Computed values

Crystal & Symmetry & System & Theory & Remark & Result & experiment \\
\hline
Mg2Sc2CoPd7Ga4 & Imma & far pair & DFT (PBEsol) & doubtful & interaction energy of the pair (negative for attraction) 0.114 eV & - \\
Pt5SSe9 & P3m1 & neutral Se vacancy (site 1 of 9), 45-atom cell & rVV10 & - & density of states within about 0.4 eV of the Fermi level 0.304 states/eV per atom & - \\
hexagonal GaMgSc & No. 189 & (10$\bar{1}$0)-oriented surface, thickness t = 12.0 Å & DFT (PBEsol) & - & work function 3.5 eV & - \\
trigonal Nb$_{2}$S$_{5}$Te$_{3}$W$_{2}$ & No. 156 & - & optB88-vdW & - & density of states within about 0.4 eV of the Fermi level 0.487 states/eV per atom & - \\
monoclinic Mo$_{4}$S$_{5}$Se$_{2}$Te & No. 6 & 2D form, layer count 2 & HISS & - & calculated smallest direct gap 1.566 eV & - \\
monoclinic Cd$_{2}$P$_{3}$SbSn$_{2}$ & No. 5 & - & DFT (PBEsol) & - & volume 27 Å³/atom & - \\
HfO2 & P42/nmc & (100) surface, 8.9 Å film & DFT (r2SCAN) & doubtful: the cell's symmetry or starting geometry may have kept it from a lower structure & ionization energy 5.3 eV & - \\
rhombohedral AuCu$_{2}$Sn$_{3}$ & No. 167 & neutral point defect v$_\text{Sn}$, 24-atom simulation cell & DFT (r2SCAN) & - & density of states within about 0.4 eV of the Fermi level 0.347 states/eV per atom & - \\
SrMnF5 & C2/c & O substituting for F (site 1 of 3), 1 in 20 & DFT (r2SCAN) & not the ground state & lattice constant a 9.301 Å; lattice constant b 6.564 Å; lattice constant c 7.972 Å; mean distance from the doped site to its 2 nearest neighbours 1.852 Å; change in volume per atom -2.372 % & - \\
Hf2MnIn & P4/mmm & (110) surface, 4.4 Å film & v2-sregTM & - & work function 4.3 eV & - \\
orthorhombic Al$_{4}$Bi$_{2}$O$_{9}$ & No. 55 & point defect Ti$_\text{Al}$ (6-fold site), substitution level 1/8 & DFT (r2SCAN) & - & net spin moment of the cell 0.944 μB; largest spin moment on one atom 0.641 μB & - \\
orthorhombic Ge$_{2}$La$_{5}$Te & No. 69 & point defect Al$_\text{Ge}$ (site 2 of 2), substitution level 1/8 & DFT (LDA) & - & density of states within about 0.4 eV of the Fermi level 1.109 states/eV per atom & - \\
tetragonal BaOSb$_{2}$Sr$_{3}$ & No. 107 & (100)-oriented surface, thickness t = 12.4 Å & SevenNet-l3i5 (machine-learned potential) & - & surface energy 0.5 J/m2 & - \\
trigonal Bi$_{2}$O$_{6}$Zn & No. 162 & (11$\bar{2}$0)-oriented surface, thickness t = 10.9 Å & hybrid DFT (HSE06) & - & surface energy 0.8 J/m2 & - \\
orthorhombic C$_{5}$Y$_{4}$ & No. 55 & point defect Si$_\text{C}$ (site 3 of 3), substitution level 1/20 & r2SCAN+SOC & - & density of states within about 0.4 eV of the Fermi level 0.301 states/eV per atom & - \\
S & P3221 & - & r2SCAN+D3(BJ) & - & calculated band gap 2.2 eV & S (native sulfur, Fddd): band gap 2.6 eV (approximate) \\
tetragonal silver aluminum ditelluride (AgAlTe$_{2}$) & No. 122 & point defect Ga$_\text{Al}$, substitution level 1/8 & hybrid DFT (HSE06) & - & calculated widest gap near the Fermi level 1.905 eV; calculated gap between filled and empty levels 1.905 eV & undoped AgAlTe2 (I-42d): band gap 2.27 eV (300 K, room-temperature measurement quoted from Tell et al.) \\
orthorhombic barium magnesium tetrafluoride (BaMgF$_{4}$) & No. 63 & (010)-oriented surface, thickness t = 21.6 Å & DFT (LDA) & - & electron affinity 2.1 eV & - \\
monoclinic Mg$_{2}$Se$_{3}$TeZn$_{2}$ & No. 8 & (010)-oriented surface, thickness t = 10.4 Å & MACE-MPA-0 (machine-learned potential) & - & surface energy 0.3 J/m2 & - \\
2H-copper aluminum dioxide & No. 194 & (10$\bar{1}$0)-oriented surface, thickness t = 12.3 Å & BEEF-vdW & doubtful: it includes the strain energy of another functional's geometry & surface energy 0.9 J/m2 & - \\
tetragonal CaIr$_{2}$Si$_{2}$Sr & No. 99 & point defect Co$_\text{Ir}$, substitution level 1/8 & DFT (LDA) & doubtful: it includes the strain energy of another functional's geometry & substitution energy 0.8 eV & - \\
hexagonal As$_{2}$AuBa$_{2}$Cu & No. 187 & (11$\bar{2}$0)-oriented surface, thickness t = 4.4 Å & DFT (PBEsol) & - & electron affinity 2.3 eV & - \\
lacroixite (AlFNaO$_{4}$P) & - & point defect As$_\text{P}$, substitution level 1/4 & PET-OMat-S (machine-learned potential) & - & substitution energy 3.9 eV & - \\
monoclinic CaFeO$_{5}$Sb & No. 15 & - & PBEsol+DMFT & - & largest lasting moment of a d shell in the paramagnet 4.665 μB; largest instantaneous moment of a d shell 4.696 μB & - \\